Simulation summary

| Crystal | Symmetry | System | expt. | Theory | Remark | Result |
|---|---|---|---|---|---|---|
| orthorhombic NiCoAl | #63 | - | - | PBEsol+SOC | - | magnetic moment 0.49 μB/atom |
| rhombohedral SrAu$_{2}$Sn | #166 | - | - | DFT (r2SCAN) | - | resistivity at 300 K 24.6 μΩ cm |
| orthorhombic Ti$_{2}$MoAl$_{2}$ | #38 | - | - | MS-PBEl | doubtful: it includes the strain energy of another functional's geometry | formation energy -0.24 eV/atom |
| tetragonal Ti$_{2}$V$_{2}$Ir | #139 | - | - | MACE-MPA-0 (machine-learned potential) | - | lowest optical phonon at the zone centre (negative if imaginary) 121.0 cm⁻¹ |
| monoclinic TiNbSe$_{4}$ | #10 | -1% isotropic strain within the (001) plane | - | r2SCAN+D3(BJ) | - | density of states within about 0.2 eV of the Fermi level 0.450 states/eV per atom; energy relative to the unstrained cell 2.006 meV/atom; mean in-plane stress, positive in tension -1.509 GPa |
| monoclinic Ti$_{2}$Pt$_{3}$ | #12 | - | - | LDA (VWN) | - | density of states within about 0.2 eV of the Fermi level 0.859 states/eV per atom |
| GeO2 | P21/c | - | GeO2 (rutile, P42/mnm): band gap = 4.68 eV (10 K, optical absorption) | hybrid DFT (HSE06) | - | theoretical smallest direct gap 5.578 eV |
| trigonal Ba$_{3}$Hf$_{2}$SnO$_{9}$ | #164 | - | - | r2SCAN+D3(BJ)-ATM | - | theoretical smallest direct gap 5.138 eV |